First-principles data

* Y2CoNi4Sn3 (space group P-4m2): DFT-r2SCAN (remark: doubtful) magnetic moment per atom 0.24 μ_B/atom
* NpPt$_2$ (space group Fd$\bar{3}$m): DFT-PBEsol magnetic moment per atom 1.31 μ_B/atom
* Nd$_2$Co$_2$Al (space group Immm), at p = 10 GPa: SOGGA magnetic moment per atom 1.15 μ_B/atom
* Zr$_2$TaMn$_3$ (space group P4/mmm): optPBE-vdW magnetic moment per atom 0.00 μ_B/atom
* FePS$_4$ (space group C2/m): DFT-HSE06 magnetic moment per atom 0.17 μ_B/atom
* KMnBiCl6 (space group P312), spins alternating (0001) planes: DFT-PBEsol magnetic moment per atom 0.00 μ_B/atom
* CaFe$_3$O$_4$ (space group Pm$\bar{3}$m), magnetic moments in a 120° arrangement: HSEsol magnetic moment per atom 0.03 μ_B/atom
* CoPd$_5$ (space group P$\bar{6}$2m), all spins aligned parallel: DFT-r2SCAN magnetic moment per atom 0.68 μ_B/atom
* Ba3SrMn2O6 (space group C2): DFT-r2SCAN magnetic moment per atom 0.58 μ_B/atom
* C26H12Br4FeO2S12 (space group C2/c), -1% biaxial strain in the (001) plane: DFT-r2SCAN magnetic moment per atom 0.09 μ_B/atom
* Fe5GaAl2 (space group I4/mmm): TM magnetic moment per atom 0.53 μ_B/atom
* FeNi (space group P4/mmm), lattice fixed to that of FePt: PBEsol+SOC magnetic moment per atom 1.75 μ_B/atom; vs experiment: unstrained FeNi (alloy, Fm-3m): saturation moment per atom 1.64 μB (magnetic induction)
* Co3GeSi (space group Cmcm), -2.4% biaxial strain in the (001) plane, other dimensions held: WC magnetic moment per atom 0.22 μ_B/atom
* HfFePb2O6 (space group Fm-3m): DFT-PBEsol magnetic moment per atom 0.20 μ_B/atom
* IrMn (space group P4/mmm), sheared by +1.2% between the [110] and [001] axes: DFT-r2SCAN magnetic moment per atom 0.00 μ_B/atom
* La2FeCoO6 (space group R-3), -2.25% uniaxial strain along [0001]: DFT-r2SCAN magnetic moment per atom 0.50 μ_B/atom